Q: What does MS-B86bl give for SrFe$_{2}$Sb$_{2}$ in P$\bar{3}$m1, trigonal?
A: The theoretical energy band gap is 0.00 eV.

Task: estimate the HSE result for Hf$_{2}$GaO in R3m, rhombohedral.
Answer: theoretical energy band gap 0.00 eV

Task: estimate the HSE result for NiPtAl$_{2}$ in I$\bar{4}$m2, tetragonal.
Answer: theoretical energy band gap 0.00 eV

In experiments on LuCo3B2 (P6/mmm), the band gap is 0 eV (a metal, no gap).
Q: What does HSE12s give for LuCo$_{3}$B$_{2}$ in P6/mmm, hexagonal?
A: The theoretical energy band gap is 0.00 eV.

Measurements on Sb (amorphous) find a band gap of 0.1 eV.
Task: estimate the LDA result for antimony in I4/mmm, tetragonal.
Answer: theoretical energy band gap 0.00 eV

Task: estimate the GGA-PBEsol result for LiHfPtAl in F$\bar{4}$3m, cubic.
Answer: theoretical energy band gap 1.39 eV

Task: estimate the mTASK result for RbIn$_{4}$I$_{5}$ in I4/m, tetragonal.
Answer: theoretical energy band gap 3.54 eV

Q: What does HSE give for ScPtRhIn in F$\bar{4}$3m, cubic?
A: The theoretical energy band gap is 0.00 eV.

Experiment gives KTaO3 (Pm-3m) a band gap of 3.4 eV.
Task: estimate the BEEF-vdW result for KTaO3 in Pm-3m (started as Pm-3m).
Answer: theoretical energy band gap 2.18 eV

Q: What does rSCAN give for BaZnO2 in Cmcm (+3% biaxial strain in the (010) plane)?
A: The theoretical energy band gap is 2.66 eV.

Q: What does LDA give for PbNb2GaSb2 in P-4m2 (on the lattice of GeNb2GaSb2)?
A: The theoretical energy band gap is 0.00 eV.

Task: estimate the TASK result for Pd2Cl5F3 in Cm.
Answer: theoretical energy band gap 0.44 eV

In experiments on K2SrTa2O7 (I4/mmm), the band gap is 3.8 eV (powder, diffuse reflectance).
Task: estimate the AK13 result for K$_{2}$SrTa$_{2}$O$_{7}$ in I4/mmm, tetragonal.
Answer: theoretical energy band gap 2.75 eV

Q: What does HSE give for CaZnCl$_{4}$ in I4$_{1}$/a, tetragonal?
A: The theoretical energy band gap is 5.85 eV.

Q: What does HSE12s give for WMoSn in I4/mmm, tetragonal (ε$_{biax}$ = -0.5% in the (001) plane)?
A: The theoretical energy band gap is 0.00 eV.

Q: What does r²SCANh give for SrSnF$_{6}$ in P312, trigonal (+3.6% [11$\bar{2}$0]/[1$\bar{1}$00] shear strain)?
A: The theoretical energy band gap is 7.68 eV.

Task: estimate the HISS result for VFe$_{4}$AlSi$_{2}$ in R$\bar{3}$m, rhombohedral (biaxially strained by -2.25% in the (10$\bar{1}$0) plane, cell otherwise fixed).
Answer: theoretical energy band gap 1.73 eV

Task: estimate the LDA result for TiCu$_{2}$Ga in P4/mmm, tetragonal.
Answer: theoretical energy band gap 0.00 eV

Task: estimate the HISS result for CuAl2-type In$_{2}$Cu in I4/mcm, tetragonal.
Answer: theoretical energy band gap 0.00 eV

Q: What does DD-RSH-CAM give for CBrN in Pmmn (at 6 GPa)?
A: The theoretical energy band gap is 6.88 eV.

Q: What does QSGW give for ScCa$_{2}$BiO$_{6}$ in R3, rhombohedral (+2.25% [0001]/[11$\bar{2}$0] shear strain)?
A: The theoretical energy band gap is 5.18 eV.

Q: What does HISS+SOC give for Sc6AlGaN2 in Fm-3m?
A: The theoretical energy band gap is 0.00 eV.

Q: What does HISS+SOC give for Ca$_{2}$ZnY in P4mm, tetragonal?
A: The theoretical energy band gap is 0.00 eV.

Q: What does HSE give for CaAuCuSi$_{2}$ in F222, orthorhombic?
A: The theoretical energy band gap is 0.00 eV.

Q: What does GLLB-SC give for ordered In$_{0.25}$Al$_{0.75}$N in P3m1, trigonal (uniaxial strain ∥ [0001]: +3%)?
A: The theoretical energy band gap is 2.25 eV.

Q: What does HSE give for TaNb$_{2}$W$_{2}$Mo in Cmmm, orthorhombic?
A: The theoretical energy band gap is 0.00 eV.

Task: estimate the RS-DDH result for KNa4CuO2Se in P4/mmm.
Answer: theoretical energy band gap 3.71 eV

Task: estimate the TM result for ScGeSb in P4/nmm.
Answer: theoretical energy band gap 0.00 eV

Experiment gives Zr3Si (Ti3P type, P42/n) a band gap of 0 eV (a metal, no gap).
Q: What does HSE give for Zr$_{3}$Si in Pm$\bar{3}$n, cubic?
A: The theoretical energy band gap is 0.00 eV.

Q: What does r²SCAN+rVV10 give for Ca$_{4}$NAsTe in Cmcm, orthorhombic?
A: The theoretical energy band gap is 1.02 eV.

Q: What does HSE give for Na4BaSb2 in R-3m?
A: The theoretical energy band gap is 1.37 eV.

Q: What does HSE give for O1 Rb2 S1 Se1 Zn2 in #8?
A: The theoretical energy band gap is 3.15 eV.